First-principles data

rhombohedral AuSr2O2Cl (No. 166), in the Sr2AuO2Br lattice; r2SCAN+D3(BJ) (remark: without LO-TO splitting); highest phonon wavenumber at q = 0 (without LO–TO splitting) 586 cm⁻¹
tetragonal Ag2Rh5 intermetallic (No. 139); AM05; DOS within ~0.2 eV of EF 1.185 states/eV per atom
In4Se3 (R-3m); PET-MAD-S 1.6 (machine-learned potential); modulus of rigidity (Hill average) 18.42 GPa; VRH Young's modulus 48.41 GPa; elastic modulus C11 69.50 GPa; elastic modulus C12 28.81 GPa; elastic modulus C13 33.13 GPa; elastic modulus C33 61.46 GPa; vs experiment: In4Se3 (Pnnm): Young's modulus 47 GPa (ultrasonic pulse-echo)
monoclinic PdTlRbF3Br (No. 6); DFT-PBEsol; average high-frequency dielectric constant 3.410; direction-averaged n(0) 1.847
monoclinic GaAl3SiO8 (No. 8); MACE-MPA-0 (machine-learned potential); bulk elastic modulus 181 GPa
rock-salt TaO; r2SCAN-L; calculated electronic band gap 0.00 eV
rhombohedral yttrium aluminum nitride Y3AlN4 (No. 160); MACE-MPA-0 (machine-learned potential); average volume per atom 16.7 Å3/atom
orthorhombic ordered Hf0.5Ti0.5WO4 (No. 65); hybrid DFT (HSE06); calculated electronic band gap 0.00 eV
cubic zirconium oxide Zr4O (No. 221); WC; DOS within ~0.2 eV of EF 0.758 states/eV per atom
trigonal magnesium yttrium aluminum silicide MgYAlSi2 (No. 156); DFT-PBEsol; DOS within ~0.2 eV of EF 0.194 states/eV per atom; modulus of rigidity (Hill average) 48.51 GPa; VRH Young's modulus 119.4 GPa; elastic modulus C11 140.2 GPa; elastic modulus C12 48.39 GPa; elastic modulus C13 42.34 GPa
tetragonal indium aluminum nitride InAl2N3 (No. 119); PET-OMat-S (machine-learned potential); average volume per atom 12.3 Å3/atom
Tl2Ga2SSe3 (R3m); HSE06+D3(BJ); me* 0.11 m_0
tetragonal Ni2BaSi2O7 (No. 139); HISS (remark: not the ground state); largest local spin magnetic moment μ_spin 1.741 Bohr magnetons
trigonal Al4In2Sb3As3 (No. 156); DFT-PBEsol; bulk elastic modulus 55 GPa
orthorhombic WTa3 intermetallic (No. 65); GAM; DOS within ~0.2 eV of EF 1.058 states/eV per atom; average Fermi velocity 4.739 10⁵ m/s; direction-averaged Drude plasma frequency 6.890 eV; ⟨ρλ⟩ (orientational average) 6.148 10⁻¹⁶ Ω m²
Sn4Ge3Pb2Si (R3m); PET-OMAD-S (machine-learned potential); modulus of rigidity (Hill average) 17.20 GPa; VRH Young's modulus 45.59 GPa; elastic modulus C11 66.78 GPa; elastic modulus C12 31.09 GPa; elastic modulus C13 29.08 GPa; elastic modulus C33 79.76 GPa
tetragonal titanium tungsten antimonide TiW2Sb (No. 131); DFT-PBEsol; ρ(300 K) 29.0 uOhm cm
wurtzite BP (P63mc), +0.75% biaxial strain in the (11-20) plane; WC; energy relative to the unstrained structure 1.837 meV per atom; half-trace of the in-plane stress tensor (compression negative) 3.249 GPa
tetragonal LaMgGa2Al intermetallic (No. 119); DFT-PBEsol; elastic modulus C33 111.4 GPa; elastic modulus C44 45.69 GPa; direction-averaged Drude plasma frequency 4.158 eV; ωp (basal plane) 3.769 eV; ħω_p,c 4.843 eV; ⟨ρλ⟩ (orientational average) 15.41 10⁻¹⁶ Ω m²
monoclinic ordered Hg0.5Zn0.5S0.25Te0.5Se0.25 (No. 6); PET-OMAD-S (machine-learned potential) (remark: without LO-TO splitting); highest phonon wavenumber at q = 0 (without LO–TO splitting) 276 cm⁻¹
PbZn3STe3 (R3m); DFT (LDA); ΔHf -0.37 eV atom⁻¹
trigonal strontium cadmium phosphide Sr2CdP2 (No. 156); DFT-PBEsol; modulus of rigidity (Hill average) 22.49 GPa; VRH Young's modulus 56.53 GPa; elastic modulus C11 89.22 GPa; elastic modulus C12 32.21 GPa; elastic modulus C13 25.64 GPa
orthorhombic cesium gold selenide CsAuSe (No. 63); MS2; average volume per atom 36.7 Å3/atom; vs experiment: volume 35.34 Å³/atom (diffraction)
tetragonal magnesium zirconium gold germanide Mg2ZrAu4Ge (No. 123); DFT (r2SCAN); phonon-induced electrical resistivity parallel to the basal plane at room temperature 33.93 uOhm cm; e-ph resistivity at room temperature (I ∥ c) 77.60 uOhm cm; dimensionless electron–phonon coupling λel-ph 0.835; average distance an electron travels between collisions at room temperature 3.641 nm